Computed values

Within DFT (r2SCAN), Hg3Zn3S5Se [P3m1] is found to have a CBM effective mass of 0.09 m0.

BaMgAl3 [I-4m2] was studied in hybrid DFT (HSE06) (remark: without LO-TO splitting), where its highest phonon wavenumber at q = 0 (without LO–TO splitting) equals 316 cm⁻¹.

AgLaTe2 [P212121, orthorhombic] was studied in optB88-vdW (remark: doubtful: it includes the strain energy of another functional's geometry), where its E_f equals -1.01 eV/atom.

C2SeSnZr4 [P-6m2, hexagonal] was studied in DFT (PBEsol), where its density of electronic states g(E) within roughly 0.2 eV on either side of the Fermi level equals 0.360 states/eV per atom, its Voigt–Reuss–Hill shear modulus equals 97.02 GPa, its Young's modulus (Voigt–Reuss–Hill average) equals 238.9 GPa, its elastic constant C11 equals 257.4 GPa, its elastic constant C12 equals 77.44 GPa and its elastic constant C13 equals 97.84 GPa.

CHfSbZr [P63mc, hexagonal] was studied in DFT (LDA), where its density of electronic states g(E) within roughly 0.2 eV on either side of the Fermi level equals 0.479 states/eV per atom.

Within revTPSS, TiNb2Sn [Ama2] is found to have a calculated band gap of 0.00 eV.

Within DFT (r2SCAN), ordered Ba0.5Ca0.5HN [I41md, tetragonal] is found to have a mass density of 3.906 g/cm^3, an average distance from each atom to its closest neighbor of 1.488 Å, a unit-cell edge length a of 5.390 Å, a unit cell dimension c of 12.14 Å, an average distance between Ba and its 10 nearest neighbours of 2.751 Å and an average distance between Ca and its 10 nearest neighbours of 2.664 Å.

GaHfRh4Zn2 [P4/mmm, tetragonal] was studied in DFT (LDA), where its density of electronic states g(E) within roughly 0.2 eV on either side of the Fermi level equals 0.202 states/eV per atom.

Within GW (G0W0 from r2SCAN), magnesium metasilicate [R32, rhombohedral] is found to have a calculated band gap of 8.31 eV. Experimentally, MgSiO3 (enstatite, Pbca) has a band gap of 8.8 eV (300 K, normal-incidence specular reflectance).

Al3Ru4Sn [Im-3m, cubic] was studied in DFT (PBEsol), where its v_L (polycrystal) equals 6.410 km/s, its aggregate shear-wave velocity V_S equals 3.539 km/s and its Debye characteristic temperature from elastic data equals 487.4 K.

LuNi2Si2 [I4/mmm, tetragonal] was studied in DFT (PBEsol), where its lowest zone-centre optic mode frequency (negative when imaginary) equals 139.3 cm⁻¹.

Within hybrid DFT (HSE06), As6Cd2Ge3Zn [C2, monoclinic] is found to have a V/N of 24.5 Å³/atom.

AlMnSn [P42/mmc, tetragonal] was studied in DFT (PBEsol), where its lowest zone-centre optic mode frequency (negative when imaginary) equals 66.89 cm⁻¹.

Within hybrid DFT (HSE06), ordered Mg0.25Cd0.75S [I-42m, tetragonal] (remark: doubtful: it includes the strain energy of another functional's geometry) is found to have an E_f of -0.94 eV/atom.

Within B3PW91, Gd3InNa2S6 [C2/m, monoclinic] is found to have a calculated band gap of 1.85 eV.

Within DFT (PBEsol), B2NP [R3m] (+1.5% biaxial strain in the (0001) plane, other dimensions held) (remark: without LO-TO splitting) is found to have a highest phonon wavenumber at q = 0 (without LO–TO splitting) of 1069 cm⁻¹.

AgCd2GaS4 [I-42m, tetragonal] was studied in vdW-DF3-opt2, where its V/N equals 23.3 Å³/atom. When AgCd2GaS4 (Pmn21) is measured, the volume is 23.30 Å³/atom (293 K, diffraction).

Within hybrid DFT (HSE06), GePtSiTi [Pmn21, orthorhombic] is found to have a V/N of 15.9 Å³/atom.

Within DFT (PBEsol), OY3 [R-3c, rhombohedral] is found to have a V/N of 22.4 Å³/atom.

Within RPA@r2SCAN, cinnabar-type mercury(II) selenide [P3221, trigonal] is found to have an E_f of -0.23 eV/atom. In the lab, HgSe (α, F-43m) shows a formation enthalpy of -57.011 kJ/mol, or -0.29544 eV/atom (298 K).

Within DFT (r2SCAN), Ti3Zn [P63/mmc] is found to have a V/N of 16.1 Å³/atom.

Within DFT (PBEsol), Al5N2PSb2 [Imm2, orthorhombic] is found to have a density of electronic states g(E) within roughly 0.2 eV on either side of the Fermi level of 0.310 states/eV per atom.

MgO4Os [P2/c, monoclinic] was studied in DFT (PBEsol), where its E_f equals -1.61 eV/atom.

rubidium bisulfide [P21/m, monoclinic] was studied in HISS+SOC, where its calculated lowest direct band-gap energy E_dir equals 4.732 eV.